Simulation summary

Within r²SCAN, Sc2NiGe2 (P4/mbm) is found to have an E_f of -0.77 eV atom⁻¹.
Yb4MgPd (F-43m) was studied in r²SCAN, where its electronic DOS at the Fermi energy equals 1.07 per eV per atom.
Mg(NH3)2Cl2 (Imma) was studied in r2SCAN+rVV10, where its linear pressure coefficient of Eg equals 125 meV/GPa, its calculated slope of Eg versus the natural logarithm of volume equals -3.06 eV, its calculated change in the smallest direct energy gap per unit volumetric strain equals -3.06 eV and its bulk modulus (K) equals 24.5 GPa.
Cu3NbTe3S (R3m) was studied in r2SCAN+rVV10, where its magnitude of CQ(Nb) equals 13.7 MHz, its highest NQR transition frequency for Nb equals 2.29 MHz, its Vzz at the Te nucleus equals -10.3 ×10²¹ V/m², its electric field gradient asymmetry η at the tellurium nucleus equals 0.13, its Vzz at the S nucleus equals -5.05 ×10²¹ V/m² and its electric field gradient asymmetry η at the sulfur nucleus equals 0.00.
Na3Np2PuSe6 (C2/m) was studied in r2SCAN+rVV10, where its electron band mass equals 4.40 mₑ.
Within r2SCAN+rVV10, ThICl (P21/m) is found to have an E_f of -1.65 eV atom⁻¹.
Within r²SCAN, Ca6Rh2In (Immm) is found to have an E_f of -0.39 eV atom⁻¹.
Within r²SCAN, V4SnC2Sb (P-6m2) is found to have a reflection dip wavelength λ_dip of 420 nm and a reflectance R(λ_dip) of 42 %.
Within r²SCAN, Ag4Al7 (P1) is found to have a single-crystal elastic constant C11 of 146 GPa, a single-crystal elastic constant C12 of 73.6 GPa, a single-crystal elastic constant C13 of 74.7 GPa, a single-crystal elastic constant C22 of 138 GPa, a single-crystal elastic constant C23 of 79.2 GPa and a single-crystal elastic constant C33 of 139 GPa.
Tl2Ti4O9 (C2/m) was studied in r²SCAN, where its cell volume per atom equals 14.0 Å^3/atom. Experiment gives it a volume of 13.78 Å³/atom (diffraction).
ordered ScSI0.5Br0.5 (Pmm2) was studied in r2SCAN+rVV10 shifted to the HSE06 gap, where its calculated optical absorption onset relative to Eg equals 0.17 eV, its photon energy hν at the 10 per micron onset of direct absorption equals 3.33 eV, its α_dir(589 nm) equals 0.00 per μm and its η_max of an ideal 0.5 μm thick solar cell (direct transitions only) equals 6.1 %.
Within r2SCAN+U, NaTaVO5 (C2/c) is found to have a magnetic moment per atom of 0.00 μB/atom.